Simulation summary

Within PBE+D3(BJ), neutral interstitial H (H(i)) in BiSeBr (Pnma) (24 atoms per supercell, pure elements as reference) is found to have an E_form of 1.22 eV.
Within PBEsol, an ordered InP0.5As0.5(11-20) slab (R3m) (8.6 Å slab) (remark: doubtful: it includes the strain energy of another functional's geometry) is found to have an E_surf of 0.59 J m-2.
wurtzite InN was studied in r2SCAN, where its cell volume per atom equals 15.6 Å³/atom. Experimentally, InN (P63mc) has a volume of 15.39 Å³/atom (diffraction).
a Zr2NiZnAl2(010) slab (C2/m) (5.7 Å slab) was studied in vdW-DF-C09, where its work function φ equals 3.87 eV.
a bcc Nb(001) slab (8.2 Å slab) was studied in PBE (remark: doubtful), where its density of electronic states g(E) within roughly 0.2 eV on either side of the Fermi level equals 0.890 states/eV per atom.
ordered Ge0.75Si0.25O2 (P2/m) was studied in rigid-ion Morse (force field), where its B_0 equals 288 GPa.
Within r2SCAN, ordered Cd0.5Zn0.5Te (P3m1) is found to have a computed band gap of 1.23 eV.
Within PBEsol, B substituting for N (site 3 of 3) in HfZr4N5 (R-3m) (20% B) is found to have a lattice parameter a of 3.256 angstrom, a lattice parameter c of 39.81 angstrom, an average bond length at the dopant site (6 nearest neighbors) of 2.334 angstrom and a change in average atomic volume of 4.020 %.
Within PBEsol, ordered In0.5Ga0.5P (P3m1) is found to have a ΔE_f of -0.27 eV atom⁻¹.
Within PET-OMat-S (machine-learned potential), a Nb substitutional on Ta (Nb(Ta)) in TaMo (Cmmm) (on 1 of 16 sublattice sites) is found to have an energy of substitution of 0.07 eV.
A neutral Te-on-Se antisite defect (Te(Se)) in a sheet of Sb2SeTe2 (35-atom host supercell) was studied in LDA, where its computed width of the largest electronic gap close to E_F equals 0.799 eV and its computed E_LUMO − E_HOMO equals 0.799 eV.
TaWMo (P3m1) was studied in PBE, where its lattice parameter a equals 4.537 angstrom, its lattice parameter c equals 2.796 angstrom, its D_calc equals 15.35 g/cm3, its mean NN distance equals 2.769 angstrom and its W–neighbour distance averaged over the 8 closest atoms equals 2.785 angstrom.
A sheet of 4H-NbSe2 (P-6m2) (1 layer) was studied in r2SCAN+D3(BJ), where its work function φ equals 5.71 eV. In the lab, NbSe2 (P63/mmc) shows a work function of 5.9 eV.
A neutral vacant S site (Va(S)) (next to 3 Ti) in TiMoS2Se2 (P3m1) (24-atom host supercell) was studied in LDA, where its density of electronic states g(E) within roughly 0.4 eV on either side of the Fermi level equals 0.293 states/eV per atom.
Within PBEsol, the (010) surface of MoP2 (Cmc21) (5.6 Å film) is found to have a work function φ of 4.96 eV.
Within PBE0@PBE, a rutile GeO2(100) slab (P42/mnm) (8.9 Å slab) is found to have a computed E_g^dir of 4.801 eV. Measurements on bulk GeO2 (rutile, P42/mnm) find a band gap of 4.68 eV (10 K, optical absorption).
CdAlGaTe4 (I-4) was studied in LDA, where its transverse elastic wave velocity in the polycrystal equals 1.871 km s⁻¹ and its Θ_D (elastic) equals 197.4 K.
YScTa2Ga4As4 (C222) was studied in PET-MAD-S 1.6 (machine-learned potential), where its ΔE_f equals -0.43 eV atom⁻¹.
A neutral vacant Si site (Va(Si)) (site 3 of 8) in ordered Ge0.0625Si0.9375 (Amm2) (32-atom cell, Si-rich growth conditions) was studied in PET-OMat-S (machine-learned potential), where its E_form equals 3.28 eV.
The neutral Mn self-interstitial (Mn(i)) in Mn2V2O7 (C2/m) (33 atoms per supercell, pure elements as reference) was studied in r2SCAN+rVV10 (remark: doubtful: it includes the strain energy of another functional's geometry), where its E_form equals 0.06 eV.
An atomically thin sheet of Mo2WSeS5 was studied in HSE06 (remark: doubtful: it includes the strain energy of another functional's geometry), where its mixing energy relative to isostructural Mo3SeS5 and W3SeS5 sheets equals -2.106 meV atom⁻¹.
Within r2SCAN+D3(BJ), a Bi substitutional on Se (Bi(Se)) (site 1 of 3) in In2Ga2Se3Te (R3m) (on 1 of 12 sublattice sites) is found to have a computed width of the largest electronic gap close to E_F of 0.266 eV and a computed E_LUMO − E_HOMO of 0.000 eV.
Within MACE-MPA-0+D3(BJ) (machine-learned potential), Al3InAsSb3 (R3m) is found to have a cell volume per atom of 28.5 Å³/atom.
a PdNiSi2(001) slab (P21) (9.3 Å slab) was studied in PBEsol, where its E_surf equals 0.85 J m-2.
a TiN(10-10) slab (P63/mmc) (5.0 Å slab) was studied in PBEsol, where its density of electronic states g(E) within roughly 0.2 eV on either side of the Fermi level equals 0.390 states/eV per atom.
Within PBE, an ordered Ta0.5Nb0.5C(11-20) slab (P-6m2) (5.5 Å slab) (remark: doubtful) is found to have a density of electronic states g(E) within roughly 0.2 eV on either side of the Fermi level of 0.257 states/eV per atom.
LaB2C2 (P4/mbm) was studied in PBEsol, where its density of electronic states g(E) within roughly 0.4 eV on either side of the Fermi level equals 0.195 states/eV per atom.
Within PBE, WZrSb2Cl2 (P-6m2) is found to have a density of electronic states g(E) within roughly 0.4 eV on either side of the Fermi level of 0.446 states/eV per atom.
Neutral interstitial O (O(i)) in Ti3WSi8 (C2) (36-atom host supercell) was studied in r2SCAN, where its density of electronic states g(E) within roughly 0.4 eV on either side of the Fermi level equals 0.346 states/eV per atom.
Within r2SCAN, TaNb2Co8Ni (Pmm2) is found to have a ΔE_f of -0.09 eV atom⁻¹.
Within PBEsol, Hf3Si3N8 (P-6) (remark: doubtful: it includes the strain energy of another functional's geometry) is found to have a ΔE_f of -1.43 eV atom⁻¹.
A Bi substitutional on Sn (Bi(Sn)) (next to 6 Se) in Pb4Sn3S2Se5 (C2) (on 1 of 6 sublattice sites) was studied in SevenNet-l3i5 (machine-learned potential), where its energy of substitution equals 0.37 eV.